Computed values

Formula & Space group & System & Theory & Remark & Result & observed \\
\hline
Al3Ta3C5 & P63/mmc, no. 194 & 10 GPa & PBEsol & - & calculated band gap 0.00 eV & - \\
Pb8SeTe7 & C2/m & +1.6% uniaxial strain along [010] & PBE & - & hole mass (harmonic mean over directions) 0.132 m_e; energy relative to the unstrained cell 1.237 meV/atom; uniaxial stress, positive in tension 0.723 GPa & - \\
NaLaZr2O6 & Imm2 & +2% uniaxial strain along [010] & PBEsol & - & lattice constant a 5.771 Å; lattice constant b 8.220 Å; lattice constant c 5.698 Å; density 5.410 g/cm³; mean distance to the nearest neighbour 2.145 Å; shortest distance from Zr to its first shell of neighbours 2.069 Å & - \\
GaSBr & - & atomically thin sheet & PBEsol+SOC & - & mean electron mass 0.64 m_e & - \\
zinc sulphide & P3m1, no. 156 & - & HSE06@PBE & - & calculated band gap 3.34 eV & ZnS (sphalerite, F-43m): band gap = 3.6 eV \\
In3Lu & Pm-3m, no. 221 & constrained to the LaIn3 lattice & PET-OMAD-S (machine-learned potential) & - & lowest optical phonon at the zone centre (negative if imaginary) 66.34 cm⁻¹ & - \\
α-gallium arsenate & P3121, no. 152 & biaxially strained by +1.5% in the (11-20) plane & PBE0@PBE & - & calculated band gap 5.64 eV & - \\
GeC & P-6m2 & - & revPBE & doubtful: it includes the strain energy of another functional's geometry & energy relative to the Cm structure 825.3 meV/atom & - \\
orthorhombic perovskite BTO & - & biaxially strained by +0.75% in the (010) plane & PET-OMat-S+D3(BJ) (machine-learned potential) & - & energy relative to the unstrained cell 1.364 meV/atom; mean in-plane stress, positive in tension 2.164 GPa & - \\
In5AsSb4 & R3m & - & TPSS & doubtful: it includes the strain energy of another functional's geometry & energy of formation -0.08 eV/atom & - \\
Mo2SeS3 & - & sheet, -0.8% biaxial strain in its plane & HSE03 & doubtful & electron affinity 3.58 eV & - \\
ZnCd2Te3 & I-4m2, no. 119 & -2% [001] uniaxial strain & PET-OMAD-S+D3(BJ) (machine-learned potential) & - & lowest optical phonon at the zone centre (negative if imaginary) 32.76 cm⁻¹ & - \\
SnIr2Li & Fm-3m, no. 225 & - & optB88-vdW & - & volume 15.1 Å³/atom & - \\
WTaS4 & P-6m2, no. 187 & biaxially strained by +1.5% in the (0001) plane & LDA & - & volume 17.9 Å³/atom & - \\
ordered Al1.5Ga0.5O3 & R3, no. 146 & - & LAK & - & calculated band gap 5.98 eV & Al1.5Ga0.5O3 (alloy, R-3c): band gap = 7.88 eV (film, XPS energy-loss onset) \\
PtP2SnSe6 & C2, no. 5 & -0.5% [001] uniaxial strain & HSE06@PBE & - & calculated band gap 1.07 eV & - \\
BeZrSi & P63/mmc, no. 194 & biaxially strained by -0.75% in the (10-10) plane & revTPSS & - & calculated band gap 0.00 eV & - \\
sinoite (disilicon dinitride oxide) & - & biaxially strained by -1.2% in the (010) plane & PET-OMAD-S+D3(BJ) (machine-learned potential) & - & energy relative to the unstrained cell 3.026 meV/atom; mean in-plane stress, positive in tension -3.505 GPa & - \\
Ti2CaBaO6 & Imm2, no. 44 & - & SevenNet-l3i5+D3(BJ) (machine-learned potential) & without LO-TO splitting & top optical phonon 784 cm-1 & - \\
HfBe5 & P6/mmm, no. 191 & - & vdW-DF-cx & doubtful: the result may have an error that comes from the set-up or the analysis & shear modulus (Hill average) 116.8 GPa; Young's modulus (Hill average) 288.7 GPa; elastic constant C11 283.4 GPa; elastic constant C12 162.9 GPa; elastic constant C13 97.42 GPa; elastic constant C33 360.2 GPa & - \\
SbFeO2F2 & C2/c, no. 15 & 4 GPa & PBEsol & - & volume 12.3 Å³/atom & SbFeO2F2 (C2/c) at ambient pressure: volume = 13.15 Å³/atom (293 K, diffraction) \\
PbSiCSn & R3m, no. 160 & - & LDA & - & density of states within about 0.2 eV of the Fermi level 0.330 states/eV per atom & - \\
BiSbSeTe2 & - & atomically thin sheet & WC & - & energy of formation -0.20 eV/atom & - \\
ordered Ga0.2Al0.8P & Imm2, no. 44 & +0.5% [010] uniaxial strain & PET-OMat-S+D3(BJ) (machine-learned potential) & - & volume 20.3 Å³/atom & - \\